DFT results

cubic CoTi (space group Pm-3m, #221) was studied in DFT-PBE (remark: without LO-TO splitting), where its top optical phonon equals 228 cm⁻¹.
B1 TlCl was studied in WC (remark: without LO-TO splitting), where its top optical phonon equals 92 cm⁻¹. As measured, TlCl (Pm-3m) has a zone-centre TO phonon of 63 cm⁻¹ (infrared reflectivity oscillator fit).
NiLi (space group Pm-3m) was studied in DFT-PBE (remark: without LO-TO splitting), where its top optical phonon equals 431 cm⁻¹.
Within PBEsol+D3(BJ), rhombohedral Zn2SeTe (space group R3m, #160) (+1.5% equibiaxial strain in (0001)) (remark: without LO-TO splitting) is found to have a top optical phonon of 223 cm⁻¹.
cubic KTaO3 (space group Pm-3m, #221) (under uniaxial strain of -4.5% in the [111] direction, other dimensions fixed) was studied in DFT-r2SCAN (remark: without LO-TO splitting), where its top optical phonon equals 606 cm⁻¹. Measurements on unstrained KTaO3 (Pm-3m) find a highest zone-centre phonon of 543 cm⁻¹ (powder, 300 K, infrared reflectivity).
Within MACE-MPA-0 (machine-learned potential), tetragonal CaTi3O6 (space group P4/mmm, #123) (remark: without LO-TO splitting) is found to have a top optical phonon of 739 cm⁻¹.
orthorhombic CsPbSnCl5 (space group Fmmm, #69) was studied in MACE-MPA-0 (machine-learned potential) (remark: without LO-TO splitting), where its top optical phonon equals 236 cm⁻¹.
Within MACE-MPA-0 (machine-learned potential), tetragonal HfSnS4 (space group P-4m2, #115) (remark: without LO-TO splitting) is found to have a top optical phonon of 302 cm⁻¹.
Within MACE-MPA-0 (machine-learned potential), GdY3Ni4Sb4 (space group P-43m) (remark: without LO-TO splitting) is found to have a top optical phonon of 197 cm⁻¹.
Within PET-OMAD-S (machine-learned potential), orthorhombic Rb2PbPBr (space group Cmmm, #65) (remark: without LO-TO splitting) is found to have a top optical phonon of 197 cm⁻¹.
Within PET-OMat-S+D3(BJ) (machine-learned potential), LiSrTiH6 (space group F-43m) (remark: without LO-TO splitting) is found to have a top optical phonon of 1565 cm⁻¹.
trigonal ZnSiN2 (space group P3m1, #156) was studied in SevenNet-l3i5 (machine-learned potential) (remark: without LO-TO splitting), where its top optical phonon equals 1016 cm⁻¹.
wurtzite ZnS (space group P63mc, #186) was studied in DFT-PBEsol (remark: without LO-TO splitting), where its top optical phonon equals 336 cm⁻¹. When ZnS (F-43m) is measured, the highest zone-centre phonon is 278 cm⁻¹ (at 16 K, by Raman scattering).
tetragonal NiCu2 (space group I4/mmm, #139) (+0.8% equibiaxial strain in (001)) was studied in PET-MAD-S 1.6 (machine-learned potential) (remark: without LO-TO splitting), where its top optical phonon equals 251 cm⁻¹.
monoclinic CuCo2Ni3 (space group C2/m, #12) was studied in EAM (force field) (remark: without LO-TO splitting), where its top optical phonon equals 313 cm⁻¹.
trigonal Cd6S5Te (space group P3m1, #156) was studied in Stillinger-Weber (force field) (remark: without LO-TO splitting), where its top optical phonon equals 374 cm⁻¹.
tetragonal Ce2Co2AlAs (space group P4mm, #99) was studied in PET-OMat-S (machine-learned potential) (remark: without LO-TO splitting), where its top optical phonon equals 309 cm⁻¹.
Within optB88-vdW, NbSiC2 (space group P63mc) (remark: without LO-TO splitting) is found to have a top optical phonon of 697 cm⁻¹.
Within MACE-MPA-0 (machine-learned potential), pyrite-type NiAs2 (space group Pa-3) (remark: without LO-TO splitting) is found to have a top optical phonon of 251 cm⁻¹.
Within DFT-PBE, wurtzite MgTe (remark: without LO-TO splitting) is found to have a top optical phonon of 255 cm⁻¹.
tetragonal Th2AsO2I (space group P4mm, #99) was studied in MACE-MPA-0 (machine-learned potential) (remark: without LO-TO splitting), where its top optical phonon equals 448 cm⁻¹.
Within PET-OMat-S (machine-learned potential), tetragonal MnWAl2 (space group P4/mmm, #123) (remark: without LO-TO splitting) is found to have a top optical phonon of 353 cm⁻¹.
Within DFT-PBE, Ti2ZnN2 (space group P4mm) (remark: without LO-TO splitting) is found to have a top optical phonon of 622 cm⁻¹.
tetragonal MgZnTe2 (space group P-4m2, #115) was studied in PET-MAD-S 1.6+D3(BJ) (machine-learned potential) (remark: without LO-TO splitting), where its top optical phonon equals 284 cm⁻¹.